[vdW-DF-C09] Mg3Se2Te (I-4m2): E_form = -1.12 eV/atom
[r2SCAN] CaZr2Ir2 (I4/mmm), biaxially strained by -3% in the (001) plane: near-Fermi-level density of states (DOS, window half-width ≈ 0.2 eV) = 0.630 states/eV per atom, E_strained − E_unstrained = 21.59 meV per atom, average in-plane stress (σxx + σyy)/2 (tensile > 0) = -5.423 GPa
[r2SCAN] Li2AgCl3 (Immm): average electron effective mass = 0.46 mₑ
[HSE06] Al3BN2As2 (P3m1): theoretical VBM–CBM gap = 0.00 eV
[r2SCAN] Ta3Ir5 (Amm2), pressure: 6 GPa: theoretical VBM–CBM gap = 0.00 eV
[HSE06] alpha-SrSiO3 (C2/c), biaxially strained by -1.6% in the (100) plane: d_max from O to its first coordination shell = 1.670 Å, relative change in the (100) interplanar spacing = 1.286 %
[LDA] BaTa2S6 (P-31m) (remark: doubtful): direction-averaged optical dielectric constant = 9.726, directionally averaged long-wavelength refractive index = 3.119
[SOGGA] RbZn4P2Bi (R-3m): E_form = -0.11 eV/atom
[SCAN0] CsAuZrF6 (C2): theoretical VBM–CBM gap = 4.55 eV
[LDA] LiYF4 (P4/mmm) (remark: doubtful: the cell is unstable against strain in DFT): c11 = 190.4 GPa, c12 = 84.87 GPa, c13 = 29.42 GPa, c33 = 170.0 GPa, c44 = -34.94 GPa
[PBEsol] Zr2MgIn (Pmmm): ν (Hill average) = 0.299, vL (polycrystal) = 4.753 km s⁻¹, polycrystalline shear wave velocity = 2.546 km s⁻¹, Debye temperature ΘD from the average sound velocity = 305.7 K
[HSE06] BaAuPb3 (I4mm): theoretical VBM–CBM gap = 0.00 eV
[LDA] Ta4ZnGeC2 (P-6m2), cell parameters taken from V4ZnGeC2: theoretical VBM–CBM gap = 0.00 eV
[r2SCAN] LaPtSbO6 (P312): cell volume per atom = 14.0 A^3/atom
[r2SCAN] In3AlP3As (R3m), cell parameters taken from In3AlP3Sb: theoretical VBM–CBM gap = 1.01 eV
[PBEsol] SnSi3 (R-3m), biaxially strained by +1.5% in the (0001) plane: lowest optical phonon frequency at Γ (imaginary shown as negative) = 48.25 cm^-1
[PBEsol] RhCu (P4/nmm): resistivity ρ at 300 K = 12.7 μΩ cm
[optPBE-vdW] In6NP4As (P3m1) (remark: without LO-TO splitting): highest optical phonon frequency at Γ = 461 cm^-1
[vdW-DF-cx] CuTaAl6 (P4/mmm): near-Fermi-level density of states (DOS, window half-width ≈ 0.2 eV) = 0.518 states/eV per atom
[r2SCAN] BaRhO6I (P312), shear strain of +6.75% between the [11-20] and [0001] directions (remark: without LO-TO splitting): highest optical phonon frequency at Γ = 678 cm^-1
[LDA] MoSi2-type Ti2Pd (remark: without LO-TO splitting): highest optical phonon frequency at Γ = 329 cm^-1
[HSE06] Ga3AlP2As2 (Fmm2): theoretical VBM–CBM gap = 1.92 eV
[r2SCAN] TiTaMnNi (F-43m) (remark: without LO-TO splitting): highest optical phonon frequency at Γ = 265 cm^-1
[vdW-DF-cx] CsCl-type RuSi (Pm-3m), -3.6% uniaxial strain along [111]: near-Fermi-level density of states (DOS, window half-width ≈ 0.2 eV) = 0.098 states/eV per atom, E_strained − E_unstrained = 13.00 meV per atom, stress along the uniaxial loading direction (positive for tension) = -10.18 GPa
[r2SCAN+D3(BJ)] P (R-3m): theoretical VBM–CBM gap = 2.55 eV [expt.: P (black phosphorus): band gap 0.31 eV (direct, bulk)]
[TASK] LiHfPtTl (F-43m): theoretical VBM–CBM gap = 1.24 eV
[MS0] Hg5MgS4Te2 (P3m1): E_form = -0.38 eV/atom
[r2SCAN] LaScS2 (R3m): theoretical VBM–CBM gap = 0.00 eV
[LDA+U] ScFeB2O6 (R-3) (remark: not the ground state): net magnetic moment μ = 0.50 Bohr magnetons per atom
[PET-OMat-S (machine-learned potential)] SnGeSi2O8 (Immm) (remark: without LO-TO splitting): highest optical phonon frequency at Γ = 849 cm^-1
[LDA] Li2AuIn (F-43m): cell volume per atom = 16.0 A^3/atom [expt.: volume 16.90 Å³/atom (diffraction)]
[r2SCAN] LaNiPdAs2 (I-4m2), biaxially strained by +1.5% in the (110) plane (remark: without LO-TO splitting): highest optical phonon frequency at Γ = 219 cm^-1